Computed values

* RbAlPH (No. 186), +3% biaxial strain in the (0001) plane: DFT-PBEsol softest optical mode frequency at q = 0 (negative if unstable) 62.03 cm⁻¹
* Au$_{2}$Ag$_{3}$ (No. 71): TM DOS within ~0.2 eV of E$_{F}$ 0.255 states/eV per atom
* Cd$_{3}$HgZn$_{2}$Se$_{6}$ (No. 1): DFT-r2SCAN theoretical band gap E$_{g}$ 0.9 eV
* ZrTiCu (No. 123): DFT-PBEsol atomic volume 17 Å³ per atom
* Sn$_{4}$Si$_{5}$Ge (No. 44): DFT-HSE06 atomic volume 26 Å³ per atom
* V$_{8}$Pd (No. 139): DFT-PBEsol (remark: without LO-TO splitting) ω$_{max}$(Γ) 332 cm⁻¹
* Ba2AuBi (Fm-3m): DFT-r2SCAN (remark: without LO-TO splitting) ω$_{max}$(Γ) 84 cm⁻¹
* Pb2MgSSe2 (Imm2): DFT-PBEsol theoretical minimum direct band gap 1.041 eV
* GaAl$_{4}$Sb$_{3}$As$_{2}$ (No. 160): DFT-PBEsol enthalpy of formation -0.2 eV atom⁻¹
* MgZrIrIn (No. 216), -1.5% uniaxial strain along [110]: DFT-r2SCAN softest optical mode frequency at q = 0 (negative if unstable) 126.7 cm⁻¹, one-third of the trace of the high-frequency dielectric tensor 18.57, directionally averaged long-wavelength refractive index 4.309
* IrCuZnSn (No. 119): DFT-HSE06 atomic volume 15 Å³ per atom
* ZrCoSi$_{2}$ (No. 166): PET-OMat-S (machine-learned potential) (remark: without LO-TO splitting) ω$_{max}$(Γ) 390 cm⁻¹
* CoP2O6 (P-31m): DFT-HSE06 (remark: not the ground state) bulk modulus B 204 GPa
* Bi$_{2}$Te$_{3}$ (bismuth telluride) (No. 109): DFT (LDA) atomic volume 35 Å³ per atom; vs experiment: Bi2Te3 (R-3m): volume = 33.95 Å³/atom (diffraction)
* Ni3Ag2Bi (P-6m2), on the lattice of Ni3In2Bi: DFT-r2SCAN (remark: without LO-TO splitting) ω$_{max}$(Γ) 215 cm⁻¹
* inverse Heusler Mn2RuSn (F-43m): DFT-r2SCAN (remark: without LO-TO splitting) ω$_{max}$(Γ) 237 cm⁻¹